First-principles data

HSE06+D3(BJ) run on YGaI (P-3m1) finished: theoretical E_g = 0.00 eV
r2SCAN+D4 run on InGa2As2Sb (Cm, no. 8), (010) surface plane, 4.2 Å thick layer finished: theoretical E_g = 1.65 eV
r2SCAN+SOC run on SrAuZnSi2 (I-4m2, no. 119), (100) surface plane, 8.5 Å thick layer finished: theoretical E_g = 0.00 eV
BEEF-vdW run on Ru2IrCuAl2 (P4/mmm, no. 123), (101) surface plane, 8.4 Å thick layer finished: theoretical E_g = 0.00 eV
HSE06 run on Pd2Au8Ag (C2/m), (110) surface, 7.8 Å film finished: theoretical E_g = 0.00 eV
HSE06 run on chalcopyrite CdSnSb2, (110) surface plane, 13.8 Å thick layer finished: theoretical E_g = 0.68 eV
HSE06 run on Co6Ni5 (P-1, no. 2) finished: theoretical E_g = 0.00 eV
PBEsol run on anti-PbCl2-type Rb2Te, (010) surface plane, 11.0 Å thick layer finished: theoretical E_g = 1.60 eV; vs observed: bulk Rb2Te (phase not stated): band gap = 3.3 eV
HLE16 run on InAlAs2 (P3m1), (11-20) surface, 8.3 Å film finished: theoretical E_g = 1.91 eV
r2SCAN+SOC run on LaNb2Al4 (I4/mmm), (100) surface, 3.5 Å film finished: theoretical E_g = 0.00 eV
HSE06 run on Ag6Cu3Al2In (C2/m, no. 12) finished: theoretical E_g = 0.00 eV
HSE06 run on Co2AuCu3Sn6 (P312, no. 149), (11-20) surface plane, 7.0 Å thick layer finished: theoretical E_g = 0.00 eV
sX-LDA run on HfMoN (P4/nmm) finished: theoretical E_g = 0.00 eV
HSE06 run on Ga2Al3PSb4 (C2) finished: theoretical E_g = 1.07 eV
PBEsol+DMFT run on hcp Co (P6_3/mmc, no. 194), (0001) surface plane, 13.9 Å thick layer finished: theoretical E_g = 0.00 eV; vs observed: bulk Co (P63/mmc): band gap = 0 eV (a metal, no gap)
HSE06 run on BaPtBi3 (Pmn2_1, no. 31), (010) surface plane, 6.5 Å thick layer finished: theoretical E_g = 0.00 eV
M06-2X run on Ag2CdSnS3Se (Cm) finished: theoretical E_g = 3.73 eV
r2SCAN+D3(BJ)-ATM run on WMoS3Se (Cm), sheet, 3 layers finished: theoretical E_g = 0.62 eV
HSE06 run on PdNi3In6 (P3m1) finished: theoretical E_g = 0.00 eV
r2SCAN run on In2Ga2N3As (R3m, no. 160), (11-20) surface plane, 7.1 Å thick layer finished: theoretical E_g = 0.60 eV
AM05+U run on Mg2ZnNiO4 (Pm, no. 6) finished: theoretical E_g = 1.47 eV
HISS run on Pd3PtSi8 (C2/m) finished: theoretical E_g = 0.00 eV
HSE06 run on Cd2Hg2ZnSe5 (Cm, no. 8) finished: theoretical E_g = 0.87 eV
HSE06 run on Y3RhPd2InSn2 (Amm2, no. 38), (110) surface plane, 7.1 Å thick layer finished: theoretical E_g = 0.00 eV
r2SCAN0 run on MgHfO3 (R-3, no. 148) finished: theoretical E_g = 7.96 eV
HSE06 run on CsLaTe2 (R-3m), (11-20) surface, 7.0 Å film finished: theoretical E_g = 1.83 eV
GAM run on Ga3AlSeTe5 (Cm, no. 8) finished: theoretical E_g = 0.54 eV
r2SCAN run on In2Ga2S3Se, freestanding sheet finished: theoretical E_g = 2.30 eV
M08-SO run on high-temperature hexagonal BaAl2O4 finished: theoretical E_g = 7.41 eV; vs observed: BaAl2O4 (P63): optical gap = 6.5 eV (roughly, at 10 K, by ultraviolet excitation spectroscopy, on a powder)
HSE06 run on Zr3Zn4In2 (C2/m, no. 12) finished: theoretical E_g = 0.00 eV
HSE06 run on PbHfO3 (R-3, no. 148), (11-20) surface plane, 8.5 Å thick layer finished: theoretical E_g = 4.40 eV; vs observed: bulk PbHfO3 (perovskite, Pbam): band gap = 3.4 eV (optical measurement)
HSE06 run on ZnAlNO (Pca2_1, no. 29), (100) surface plane, 11.0 Å thick layer finished: theoretical E_g = 3.01 eV